Simulation summary

| Crystal | Space group | Case | experiment | Theory | Remark | Result |
|---|---|---|---|---|---|---|
| titanium monosilicide | Cmmm, No. 65 | (010) surface plane, 4.1 Å thick layer | - | LDA | - | density of states within about 0.2 eV of the Fermi level 0.554 states/eV per atom |
| ZrGeTe | P4/nmm | - | a = 3.83, c = 8.6 Å (diffraction), density 7.66 g/cm³ (tetragonal, X-ray density) | PBE | - | lattice constant a 3.897 Å; lattice constant c 8.682 Å; density 7.341 g/cm³; mean distance to the nearest neighbour 2.880 Å; shortest distance between two atoms 2.756 Å |
| boron phosphide | P6_3/mmc, No. 194 | atomically thin sheet, 3L | BP (F-43m): smallest direct gap 4.25 eV (film, photo- and electroreflectance) | HSE06 | - | computed smallest direct gap 0.542 eV |
| lautite (CuAsS) | Pnma, No. 62 | copper-site nickel, site fraction 1/8 | - | PBEsol | doubtful: it includes the strain energy of another functional's geometry | substitution energy -0.1 eV |
| ordered Sn0.75Ge0.25O2 | I-42m, No. 121 | - | - | PBE | - | volume 11 Å³ per atom |
| ordered Sc0.5Al0.5N | R-3m, No. 166 | (10-10) surface plane, 4.4 Å thick layer | - | PBE | - | electron affinity 3.3 eV |
| B2NP | R3m | - | - | PBE | - | formation energy -0.2 eV per atom |
| pyrite-type platinum diphosphide | - | (001) surface plane, 5.7 Å thick layer | - | PBEsol | - | electron affinity 4.9 eV |
| NbW2Mo | Pmmm, No. 47 | - | - | PBEsol | - | lattice constant a 3.172 Å; lattice constant b 4.473 Å; lattice constant c 4.503 Å |
| Ga2Cu | Fm-3m, No. 225 | - | Ga2Cu (P4/mmm): volume 15.59 Å³/atom (diffraction) | MACE-MPA-0 (machine-learned potential) | - | volume 17 Å³ per atom |
| C11b tungsten disilicide | - | (001) surface plane, 11.8 Å thick layer | - | LDA | - | density of states within about 0.2 eV of the Fermi level 0.533 states/eV per atom |
| Ti2CSi | P2_1/m, No. 11 | (100) surface plane, 4.7 Å thick layer | - | PET-OMAD-S (machine-learned potential) | - | surface energy 1.6 J/m² |
| cesium hexafluorobismuthate | - | (11-20) slab, thickness of about 8 Å, with substitution of the outermost F by Br | - | PBEsol | - | electron affinity 5.7 eV |
| Bi2TeSe2 | C2/m, No. 12 | atomically thin sheet, 2L | - | PBE+D3(BJ) | - | electron affinity 4.8 eV |
| barium disulfide | C2/c, No. 15 | - | volume 29.04 Å³/atom (diffraction) | PBE+D3 | - | volume 29 Å³ per atom |
| Sr4SeS3 | Pm-3m | - | - | PBE | doubtful: it includes the strain energy of another functional's geometry | energy of mixing from SrSe and SrS in the Fm-3m structure 11.08 meV/atom |
| Sc3GaBAl3N8 | Pm, No. 6 | - | - | r²SCAN | - | mean distance from Ga to its 4 nearest neighbours 1.927 Å; mean distance from B to its 4 nearest neighbours 1.797 Å |
| hexagonal close-packed zirconium | - | - | - | BLYP | - | density of states within about 0.4 eV of the Fermi level 1.255 states/eV per atom |
| Ta6CN2 | P312 | neutral Ta vacancy, 27-atom cell | - | PBE | - | density of states within about 0.4 eV of the Fermi level 0.373 states/eV per atom |
| rock-salt PbTe | Fm-3m | (001) surface, 6.4 Å film | PbTe (Fm-3m): electron affinity 4.6 eV | TPSS | doubtful: the k-points may have missed a band edge, or a crossing of bands | electron affinity 3.1 eV |
| Li2ZnGe | F-43m | (110) surface, 8.6 Å film | - | PET-MAD-S 1.6 (machine-learned potential) | - | surface energy 0.7 J/m² |
| lithium chromium titanate | Imma, No. 74 | neutral chromium vacancy, 28 atoms per supercell | - | PBE+U | - | net spin moment of the cell 2 μB; largest spin moment on one atom 2.128 μB |
| WMoGe2Si2 | Amm2, No. 38 | - | - | PBE | - | formation energy -0.2 eV per atom |
| yttrium niobate | P2/c, No. 13 | - | YNbO4 (C2/c): optical gap 4.1 eV (absorbance spectrum) | HSE06@PBE | - | computed widest gap near the Fermi level 5.408 eV; computed gap between filled and empty levels 5.408 eV |